* Y8Si11N in Imm2, spin-unpolarized: r2SCAN meta-GGA volumetric mass density 4.37 g/cc, energy of cohesion 5.16 eV/atom, electronic density of states at the Fermi level N(EF) 0.355 per eV per atom
* BaAgIn2Sn in I4mm: r2SCAN meta-GGA B0 46 GPa
* Na2MnO2 in C2/c: HSE06 hybrid DFT theoretical band gap 2.26 eV
* SrNiZn in C2/m: r2SCAN meta-GGA net magnetization 0.00 μB per atom
* BeCdGe2P4 in I-4: r2SCAN+rVV10 modulus of elasticity in shear 51 GPa, elastic modulus (E) 128 GPa
* Li2Mg in C2/m: r2SCAN+rVV10 modulus of elasticity in shear 8 GPa, elastic modulus (E) 21 GPa
* SmNi3Zn9 in C2/m: r2SCAN meta-GGA mean energy for a set of vacant lattice sites 1.19 eV
* Ag7Cd4InGe4S16 in P1: r2SCAN meta-GGA volume per atom 23.3 Å3/atom
* Ho3Pd8Bi4 in Fm-3m: r2SCAN meta-GGA lowest formation energy of an AB + BA antisite defect pair 0.30 eV
* YCuSi2 in Cmcm: r2SCAN meta-GGA net magnetization 0.00 μB per atom
* tricalcium uranate in R-3: r2SCAN meta-GGA volumetric mass density 4.95 g/cc, E_hull (compound itself excluded from the hull) -44 meV per atom, energy of cohesion 6.30 eV/atom
* NiZnGa4 in I4/mcm: r2SCAN+rVV10 modulus of elasticity in shear 42 GPa, elastic modulus (E) 110 GPa
* Ca2Pt7ZnP3 in I-4m2, (114) surface: r2SCAN meta-GGA surface energy 1.27 J/m²
* Cu2HgSiTe3Se in Cm, (010) surface: r2SCAN meta-GGA surface energy 0.44 J/m²
* CuNbO3F in P-1: r2SCAN+U volume per atom 11.6 Å3/atom; vs experimental value: volume 12.44 Å³/atom (diffraction)
* Ag2HgSnTe3S in P1: r2SCAN+rVV10 E_f -0.17 eV/atom
* monoclinic lithium stannate in C2/c: the study of doping limits (r2SCAN, against HSE06's band edges) upper limit of the Fermi level under n-type doping, measured down from the CBM 0.81 eV
* Ag2BeSiS4 (010) in Pc: r2SCAN meta-GGA surface energy 0.27 J/m²
* BaSrZrNbO6 in P4mm: r2SCAN meta-GGA volume per atom 14.0 Å3/atom
* ZnBeSe2 in I-42d: evGW0 theoretical band gap 4.27 eV
* ZnC6O8N2·2H2O in C2/c: r2SCAN+rVV10 volume per atom 9.6 Å3/atom
* PtO in P42/mmc, (101) surface: DFT (PBEsol) surface energy 1.02 J/m²
* Pb8Ti7SnO32 in Fmm2: HSE06 hybrid DFT theoretical band gap 2.55 eV
* chalcopyrite AgGaSe2 in I-42d: r2SCAN meta-GGA theoretical smallest direct band-gap energy Eg,dir 0.84 eV; vs experimental value: band gap 1.83 eV (direct)